First-principles data

LDA run on AuAg2In3 in Amm2 finished: cell parameter a = 4.406 angstrom, unit-cell parameter b = 3.277 angstrom, cell length c = 16.08 angstrom, volumetric mass density = 10.83 g/cm^3, mean distance to the closest neighbouring atom = 2.849 angstrom
GGA-PBEsol run on Cs2SnPbCl6 in P4/mmm, at 8 GPa finished: cell parameter a = 5.206 angstrom, cell length c = 10.40 angstrom, volumetric mass density = 4.738 g/cm^3, mean distance to the closest neighbouring atom = 2.804 angstrom, average Pb-site bond length (6 nearest neighbors) = 2.614 angstrom
GGA-PBEsol run on Sn4Ge2Se3Te3 in P3m1 finished: cell parameter a = 4.219 angstrom, cell length c = 20.98 angstrom, volumetric mass density = 6.364 g/cm^3, mean distance to the closest neighbouring atom = 2.905 angstrom, minimum first-shell distance around Te = 2.877 angstrom, distance from tellurium to the furthest atom in its first coordination sphere = 3.221 angstrom
LDA run on Nb2CrN3 in P-6m2, at 4 GPa finished: cell parameter a = 2.845 angstrom, cell length c = 8.164 angstrom, volumetric mass density = 8.119 g/cm^3, mean distance to the closest neighbouring atom = 2.114 angstrom
r²SCAN run on Ti2N2O in Cmc2_1 finished: cell parameter a = 10.06 angstrom, unit-cell parameter b = 6.018 angstrom, cell length c = 5.428 angstrom, volumetric mass density = 2.825 g/cm^3, mean distance to the closest neighbouring atom = 1.851 angstrom, minimum first-shell distance around N = 1.901 angstrom
GGA-PBEsol run on Sr4AuInN2 in Amm2, +1.2% uniaxial strain along [100] finished: cell parameter a = 5.292 angstrom, unit-cell parameter b = 3.713 angstrom, cell length c = 19.76 angstrom, volumetric mass density = 5.905 g/cm^3, mean distance to the closest neighbouring atom = 2.631 angstrom, minimum first-shell distance around In = 2.898 angstrom
GGA-PBEsol run on ScVAlC in P-6m2 finished: cell parameter a = 3.033 angstrom, cell length c = 13.96 angstrom, volumetric mass density = 4.028 g/cm^3, mean distance to the closest neighbouring atom = 2.289 angstrom, minimum first-shell distance around V = 2.026 angstrom, distance from vanadium to the furthest atom in its first coordination sphere = 2.026 angstrom
GGA-PBE run on V7Ru6C8 in P6/m finished: cell parameter a = 9.191 angstrom, cell length c = 2.889 angstrom
GGA-PBE run on Mg14SiBi in Amm2 finished: cell parameter a = 10.22 angstrom, unit-cell parameter b = 6.487 angstrom, cell length c = 10.97 angstrom, volumetric mass density = 2.636 g/cm^3, mean distance to the closest neighbouring atom = 3.100 angstrom, minimum first-shell distance around Mg = 3.023 angstrom
GGA-PBEsol run on MgSc2O4 in I4/mmm finished: cell parameter a = 3.730 angstrom, cell length c = 10.81 angstrom, volumetric mass density = 3.935 g/cm^3, mean distance to the closest neighbouring atom = 1.883 angstrom
GGA-PBEsol run on ordered CoGe0.4Si0.6 in C2/m, -1.5% biaxial strain in the (001) plane finished: cell parameter a = 12.55 angstrom, unit-cell parameter b = 3.800 angstrom, cell length c = 4.884 angstrom, volumetric mass density = 7.919 g/cm^3, mean distance to the closest neighbouring atom = 2.344 angstrom, minimum first-shell distance around Ge = 2.371 angstrom
PBE+D3(BJ) run on CdTeMoO6 in P-42_1m finished: cell parameter a = 5.297 angstrom, cell length c = 9.077 angstrom, volumetric mass density = 5.632 g/cm^3, mean distance to the closest neighbouring atom = 1.878 angstrom, minimum first-shell distance around Te = 1.914 angstrom, distance from tellurium to the furthest atom in its first coordination sphere = 2.160 angstrom; vs observed: a = 5.284, c = 9.059 Å (diffraction), density = 5.59 g/cm³ (tetragonal, directly measured density)
GGA-PBEsol run on CdZnS2 in P3m1, -2.4% uniaxial strain along [1-100] finished: cell parameter a = 3.873 angstrom, cell length c = 6.548 angstrom, volumetric mass density = 4.642 g/cm^3, mean distance to the closest neighbouring atom = 2.363 angstrom, minimum first-shell distance around Zn = 2.311 angstrom, distance from zinc to the furthest atom in its first coordination sphere = 2.374 angstrom
GGA-PBE run on Zr2TiSiO8 in I-4m2, -1% biaxial strain in the (001) plane finished: cell parameter a = 6.702 angstrom, cell length c = 6.269 angstrom, volumetric mass density = 4.558 g/cm^3, mean distance to the closest neighbouring atom = 1.790 angstrom, minimum first-shell distance around O = 1.648 angstrom, distance from oxygen to the furthest atom in its first coordination sphere = 1.798 angstrom
GGA-PBEsol run on C49 TiSi2 in Cmcm, +1.5% biaxial strain in the (001) plane finished: cell parameter a = 3.570 angstrom, unit-cell parameter b = 13.55 angstrom, cell length c = 3.529 angstrom, volumetric mass density = 4.049 g/cm^3, mean distance to the closest neighbouring atom = 2.494 angstrom, minimum first-shell distance around Si = 2.396 angstrom; vs observed: TiSi2 (Cmcm): a = 3.55, b = 13.49, c = 3.55 Å (film, X-ray diffraction, on the paper's own axes); unstrained TiSi2 (C49, Cmcm): density = 3.85 g/cm³ (X-ray)
r2SCAN+D3(BJ) run on α-PbO in P4/nmm finished: cell parameter a = 3.992 angstrom, volumetric mass density = 9.244 g/cm^3, mean distance to the closest neighbouring atom = 2.322 angstrom; vs observed: a = 3.97 Å (tP4), density = 9.36 g/cm³ (red, 298 K)